With DFT (PBEsol), we obtain for the (010) surface of CoAs2 [P21/c] (11.6 Å film) an E<sub>surf</sub> of 1.48 J/m^2.
With DFT-LDA, we obtain for the In<sub>5</sub>As<sub>3</sub>Sb<sub>2</sub>(100) surface [Imm2, no. 44] (6.8 Å film) an IP of 4.94 eV.
With DFT (r2SCAN), we obtain for MgCdAl4O8 [F-43m] a unit cell dimension a of 8.244 Å.
With DFT (PBEsol), we obtain for Cd5SeTe4 [R3m] a θ<sub>D</sub>^el of 165.7 K.
With DFT (r2SCAN), we obtain for NbTaP<sub>2</sub> [Cm, no. 8] a unit cell dimension a of 11.90 Å, a b lattice parameter of 3.326 Å, a unit-cell parameter c of 10.01 Å, a D<sub>calc</sub> of 8.800 g/cm^3, an average nearest-neighbor distance of 2.531 Å and a β angle of the conventional unit cell of 106.2 °.
Calculations on WTaTi<sub>2</sub>N<sub>2</sub> [P4mm, no. 99] with PET-MAD-S 1.6 (machine-learned potential) yield a frequency of the lowest Γ-point optical mode (negative values denote imaginary frequencies) of 79.53 cm^-1.
Calculations on Ir<sub>3</sub>CoC [P4/mmm, no. 123] with DFT (PBE) yield a density of electronic states g(E) within roughly 0.4 eV on either side of the Fermi level of 1.163 states/eV per atom, a spin polarisation in the vicinity of the Fermi level of -24.78 % and a largest single-site spin moment (m<sub>max</sub>) of 1.542 μB.
Calculations on the (110) surface of InBi [F-43m] (11.8 Å film) with DFT (PBEsol) yield an E<sub>surf</sub> of 0.34 J/m^2.
Calculations on the CuTh<sub>2</sub>(101) surface [I4/mcm, no. 140] (6.7 Å film) with r2SCAN+D3(BJ) yield a density of electronic states g(E) within roughly 0.2 eV on either side of the Fermi level of 1.281 states/eV per atom.
With MACE-MPA-0 (machine-learned potential), we obtain for FeHf<sub>3</sub>Sc<sub>3</sub>Te<sub>2</sub> [Amm2, no. 38] a G<sub>VRH</sub> of 36.58 GPa, a Hill-averaged Young's modulus of 94.61 GPa, a max. Γ phonon freq. (computed cell) of 188.9 cm^-1, a polycrystalline Poisson's ratio ν (Hill average) of 0.293, a longitudinal sound velocity v<sub>l</sub> (polycrystalline) of 3.849 km/s and a polycrystalline shear wave velocity of 2.082 km/s.
Calculations on the (110) surface of GeAlAsSe [P4/mmm] (16.4 Å film) with AM05 yield a density of electronic states g(E) within roughly 0.2 eV on either side of the Fermi level of 0.205 states/eV per atom.
With DFT-LDA, we obtain for B20-type manganese monogermanide a density of electronic states g(E) within roughly 0.2 eV on either side of the Fermi level of 0.851 states/eV per atom, a spin polarisation in the vicinity of the Fermi level of -27.78 % and a largest single-site spin moment (m<sub>max</sub>) of 0.982 μB. As measured, MnGe (P213) has an ordered moment of 1.81 μB (B20, for Mn, neutron powder diffraction).
With rVV10, we obtain for the (10-10) surface of HfN [P63/mmc] (8.2 Å film) a work function Φ of 4.11 eV. As measured, HfN (Fm-3m) has a work function of 3.7 eV.
With DFT-LDA, we obtain for In<sub>8</sub>CuCoPd<sub>2</sub> [P422, no. 89] a computed band gap of 0.00 eV.
Calculations on a neutral Pb vacancy in Ti2CdPb [I4/mmm] (32-atom cell, from the pure elements) with SevenNet-l3i5 (machine-learned potential) yield an E<sub>form</sub> of 1.59 eV.
Calculations on the TaTiSi<sub>4</sub>(010) surface [Amm2, no. 38] (3.6 Å film) with AM05 yield a density of electronic states g(E) within roughly 0.2 eV on either side of the Fermi level of 0.984 states/eV per atom.